Simulation summary

At the TM level, GaHg$_{2}$CsTe$_{4}$ [I222, #23] (lattice fixed to that of CsHg$_{2}$InTe$_{4}$) shows a calculated band gap E$_{g}$ of 1.18 eV.
At the r²SCAN level, BaSe2Mo2O11 [Cmc21] (+2.25% biaxial strain in the (010) plane) shows a calculated band gap E$_{g}$ of 2.74 eV.
According to rVV10, C$_{8}$H$_{6}$Cl$_{4}$ [P$\bar{1}$, #2] (lattice fixed to that of C$_{8}$H$_{6}$Br$_{4}$) (remark: doubtful) has a m$_{e}$* of 3.10 mₑ.
According to r²SCAN, Ba$_{4}$AsTe$_{3}$ [Pm$\bar{3}$m, #221] (lattice fixed to that of Ba$_{4}$AsSe$_{3}$) has a nearest-neighbor distance averaged over all atoms of 3.326 Å and a mean Te-site bond distance (CN = 6) of 3.326 Å.
According to HSE06, AlCu$_{6}$Ti [Pmm2, #25] has a density of states within about 0.2 eV of the Fermi energy of 0.231 states/eV per atom.
At the HSE03 level, Ru$_{3}$Ti$_{3}$C$_{4}$ [P3m1, #156] shows a calculated smallest direct gap of 0.497 eV.
According to LDA, IrSeF [P3m1, #156] (remark: doubtful: it relaxed to a cell whose proportions differ from the given one's by over 8%; without LO-TO splitting) has a highest Γ-point phonon frequency of 326 cm⁻¹.
According to LDA, SnNa$_{2}$I$_{4}$ [Cmmm, #65] has a Debye temperature from elastic constants of 137.4 K.
According to SevenNet-l3i5 (machine-learned potential), Al$_{4}$NiRh$_{2}$ [R$\bar{3}$m, #166] has a volume of 14.5 Å³ per atom.
At the HSE06 level, K3AsS4 [I-42m] shows a calculated band gap E$_{g}$ of 3.39 eV.
At the r2SCAN+D3(BJ) level, 1T-vanadium(IV) sulfide ((10$\bar{1}$0) plane strained biaxially by -0.5%) shows a density of states within about 0.2 eV of the Fermi energy of 0.721 states/eV per atom, a mean magnitude of the group velocity on the Fermi surface of 3.145 10⁵ m/s, a total energy per atom referenced to zero strain of 0.373 meV atom⁻¹ and an avg. in-plane stress (+ = tension) of -0.685 GPa.
At the r²SCAN level, NiPtBa$_{2}$S$_{6}$ [Fm$\bar{3}$m, #225] shows a Poisson's ratio (Voigt–Reuss–Hill average) of 0.417, a v$_{L}$ (polycrystal) of 4.154 km s⁻¹, a transverse elastic wave velocity in the polycrystal of 1.569 km s⁻¹ and a Debye temperature from elastic constants of 191.1 K.
In experiments on UPSe (P4/nmm), the ordered moment is 1.35 μB (for U, 4 K, neutron powder diffraction). According to r²SCAN, UPSe [P4/nmm, #129] has a density of states within about 0.2 eV of the Fermi energy of 0.834 states/eV per atom, a spin polarization around the Fermi energy of 83.87 % and a largest single-site spin moment (m$_{max}$) of 2.281 Bohr magnetons.
In the lab, Mg2PN3 (Cmc21) shows a volume of 10.87 Å³/atom (diffraction). At the HSE06 level, wurtzite-derived Mg$_{2}$PN$_{3}$ shows a volume of 10.7 Å³ per atom.
At the r2SCAN+D3(BJ) level, CH$_{2}$P$_{4}$ [P1, #1] shows a calculated band gap E$_{g}$ of 1.85 eV.
According to vdW-DF3-opt2, KAg3ZrSe2S2 [Cmm2] (+2% biaxial strain in the (001) plane) has a calculated band gap E$_{g}$ of 0.97 eV.